DFT results

Q: What does DFT (PBEsol) give for Mg2Hg3S4Se (R3m)?
A: The volume is 25.3 Å³/atom.

Task: estimate the PET-OMat-S (machine-learned potential) result for rhombohedral PtCu6 (R-3m).
Answer: volume 12.6 Å³/atom

Q: What does PBE0@PBE give for CdZn2SeTe2 (Cm) (+2.4% biaxial strain in the (010) plane, other dimensions held)?
A: The calculated smallest direct gap is 1.903 eV.

Task: estimate the SCAN result for orthorhombic AuSn8Sb (C222) (under biaxial strain of -2.4% in the (001) plane, other dimensions fixed) (remark: doubtful: the k-mesh, or the interpolation on it, may be too coarse).
Answer: density of states within about 0.2 eV of the Fermi level 0.481 states/eV per atom

Q: What does r2SCAN+rVV10 give for A-type Y2O3 (P-3m1)?
A: The calculated smallest direct gap is 5.260 eV.
Measurements on Y2O3 (cubic, Ia-3) find a band gap of 5.6 eV.

Task: estimate the SCAN result for rhombohedral Co5Pd (R32) (uniaxial strain ∥ [1-100]: -2%).
Answer: magnetic moment 1.56 μB/atom

Q: What does DFT (PBE) give for ScAlN2 (P3m1) (remark: without LO-TO splitting)?
A: The highest zone-center phonon is 656 cm-1.

Q: What does DFT (PBE) give for monoclinic Ru2Co4NiPt (P2/m) (under biaxial strain of -1.5% in the (010) plane)?
A: The longest distance from Pt to its first shell of neighbours is 2.680 Å and the strain normal to the (010) plane is 1.122 %.

Task: estimate the DFT (PBEsol) result for trigonal ZrMoN2 (P-3m1) (at a pressure of 2.5 GPa).
Answer: volume 10.7 Å³/atom

Q: What does MACE-MPA-0 (machine-learned potential) give for orthorhombic Mg7SSe6 (Imm2)?
A: The volume is 26.6 Å³/atom.

Task: estimate the rev-vdW-DF2 result for trigonal W3MoS4Te4 (P3m1) (under biaxial strain of -1% in the (0001) plane).
Answer: energy relative to the unstrained cell 3.009 meV/atom and mean in-plane stress, positive in tension -2.216 GPa

Q: What does DFT (PBE) give for 1T-PtS2 (P-3m1) (-3.6% biaxial strain in the (0001) plane)?
A: The calculated band gap is 0.78 eV.
In experiments on unstrained PtS2 (P-3m1), the band gap is 0.95 eV (layer-type structure).

Task: estimate the DFT (PBEsol) result for alpha-WB (under biaxial strain of -0.8% in the (001) plane).
Answer: density of states within about 0.2 eV of the Fermi level 0.298 states/eV per atom, energy relative to the unstrained cell 2.608 meV/atom and mean in-plane stress, positive in tension -5.056 GPa

Q: What does EAM (force field) give for 2H-Ag (hexagonal close-packed starting structure)?
A: The volume is 17.2 Å³/atom.
As measured, Ag (P63/mmc) has a volume of 17.81 Å³/atom (diffraction).

Q: What does RPBE give for RuPdGe2 (Pmn21) (-0.75% biaxial strain in the (100) plane)?
A: The volume is 15.8 Å³/atom.

Task: estimate the r2SCAN+rVV10 result for hexagonal GaBNP (P-6m2).
Answer: electron effective mass 0.25 m_e